Al₂As₃Ga in I4̄m2, +3% biaxial strain in the (110) plane / DFT (LDA) / direction-averaged hole mass m_h (harmonic mean): 0.149 m_0 / energy relative to the unstrained structure: 13.37 meV/atom / average of the two in-plane principal stresses (tension taken as positive): 3.104 GPa
Mn2PtNi5 in Pmmm, +2% uniaxial strain along [100] / PET-OMat-S (machine-learned potential) / energy relative to the unstrained structure: 2.214 meV/atom / tension-positive uniaxial stress: 3.090 GPa
Ga₂Se₂Te, free-standing 2D crystal, on the lattice of Sb2Se2Te / DFT (PBEsol) / DOS(E_F): 0.646 states/eV per atom
Co₃Cu₃Sn₂ in R3̄m / DFT (PBE) / formation energy from the elements: 0.13 eV per atom
Li₂Te₄Zn₃ in P4̄3m, +1.6% biaxial strain in the (111) plane, other dimensions held / DFT (PBEsol) / average nearest-neighbor distance ⟨d_NN⟩: 2.687 Å / minimum first-shell coordination distance d_min of Te: 2.685 Å / longest Te–neighbour distance in the first coordination sphere: 2.703 Å
Mo₂NbReS₈ in P3m1, -3% biaxial strain in the (0001) plane / rev-vdW-DF2 / average DOS within approximately ±0.4 eV of the Fermi level: 0.397 states/eV per atom / energy relative to the unstrained structure: 23.54 meV/atom / average of the two in-plane principal stresses (tension taken as positive): -6.622 GPa
Ga₄Se₃Te in P3m1, -0.75% uniaxial strain along [1-100] / PBE+D3(BJ) / direction-averaged hole mass m_h (harmonic mean): 0.163 m_0 / energy relative to the unstrained structure: 0.406 meV/atom / tension-positive uniaxial stress: -0.593 GPa
HO₂Ta in P4/mmm / DFT (r2SCAN) / formation energy from the elements: -1.98 eV per atom
Mn₆N₂PdRu in P4/mmm, +0.75% biaxial strain in the (001) plane / DFT (PBE) (remark: doubtful) / out-of-plane strain normal to (001): -0.415 %
hexagonal MnPtGa in P63/mmc, spins alternating (0001) planes / DFT (PBE) / mean atomic volume: 15.1 Å3/atom [experiment: MnPtGa (P63/mmc): volume = 15.08 Å³/atom (diffraction)]
C₆PbSi₅ in P3m1 / PET-MAD-S 1.6 (machine-learned potential) (remark: without LO-TO splitting) / highest Γ-point phonon frequency: 900 cm-1
GeSe₂Sn, free-standing 2D crystal, +2% uniaxial strain along a shortest lattice vector, other dimensions held / DFT (LDA) / energy relative to the unstrained structure: 2.798 meV/atom / σ_2D (uniaxial, tensile positive): 1.031 N/m
O₈Ti₃V in Cm, -1% biaxial strain in the (001) plane / MACE-MPA-0 (machine-learned potential) / mean atomic volume: 11.7 Å3/atom
IrSi₄Ta₃ in Pm / DFT (PBEsol) / average DOS within approximately ±0.2 eV of the Fermi level: 0.367 states/eV per atom
AgAsISb in Pmc2₁ / DFT (PBEsol) / unit-cell parameter a: 3.550 Å / b: 5.131 Å / c lattice constant: 11.88 Å / crystallographic density D_x: 6.620 g/cm³ / average nearest-neighbor distance ⟨d_NN⟩: 2.685 Å
thortveitite-type In₂O₇Si₂, -3% biaxial strain in the (100) plane / DFT (LDA) / electron effective mass: 0.38 m_0
CoRu in Pm3̄m / DFT (r2SCAN) / average DOS within approximately ±0.2 eV of the Fermi level: 1.236 states/eV per atom / Fermi velocity averaged over the Fermi surface: 4.132 10⁵ m/s / DOS spin polarization near E_F: 13.88 % / highest spin magnetic moment among all atomic sites: 2.190 μ_B
tetragonal O₃PbTi in P4mm, +2.4% biaxial strain in the (001) plane, other dimensions held / DFT (PBEsol) / static dielectric constant: 127.9 [experiment: unstrained O3PbTi (P4mm): static permittivity = 190 (298 K)]
LaY in P-6m2, at 4 GPa / PET-MAD-S 1.6 (machine-learned potential) / mean atomic volume: 31.4 Å3/atom
C₃HfN₃Ti₅ in Cm, +3.6% biaxial strain in the (100) plane / DFT (r2SCAN) / mean atomic volume: 10.8 Å3/atom
CdGa₂O₄ in R3m, +1.5% shear strain between [1-100] and [0001] / DFT (PBE) (remark: doubtful) / direction-averaged hole mass m_h (harmonic mean): 2.259 m_0
AlAuClP in R3m / MACE-MPA-0 (machine-learned potential) (remark: doubtful: it includes the strain energy of another functional's geometry) / formation energy from the elements: -0.27 eV per atom
C₇Si₆Ti in R3m, +1.5% biaxial strain in the (0001) plane / DFT (PBEsol) / theoretical direct band gap: 1.467 eV
wurtzite SZn in P6₃mc, started as wurtzite / HSE06@PBE / theoretical band-gap energy: 3.21 eV [experiment: band gap = 3.91 eV (2H, 2 K, gap at Gamma)]